Simulation summary

According to SCAN+rVV10, ScB2N3 (space group P-6m2) has a mean density of states in a window of roughly ±0.4 eV centred on EF of 0.388 states/eV per atom.
At the rVV10 level, C4F6 (space group R-3m) shows a calculated VBM–CBM gap of 5.8 eV.
At the GFN1-xTB (tight binding) level, Cu7Cd (space group Fm-3m) (remark: without LO-TO splitting) shows an ω_max(Γ) of 150 cm^-1.
According to DFT-PBEsol, MnCrIr2 (space group P2/m) has a reflectivity at 589 nm of 68.56 %, a n(589 nm) of 5.630, an extinction coefficient at 589 nm of 5.260, a n(193 nm) of 0.896 and an extinction coefficient at 193 nm of 2.672.
According to DFT (LDA), 3C-AlN (external pressure of 9 GPa) has an electron effective mass m* of 0.36 m0.
According to GW (G0W0@r2SCAN), Y2SeO6 (space group I-42m) (on the lattice of Y2SO6) has a calculated direct band gap of 6.944 eV.
At the AM05 level, NbVB2 (space group Amm2) shows a calculated VBM–CBM gap of 0.0 eV.
According to hybrid DFT (HSE06), B2 SrTe (external pressure of 1 GPa) has a calculated VBM–CBM gap of 1.0 eV. Experiment gives SrTe (Fm-3m) at ambient pressure a smallest direct gap of 3.6 eV (optical spectroscopy).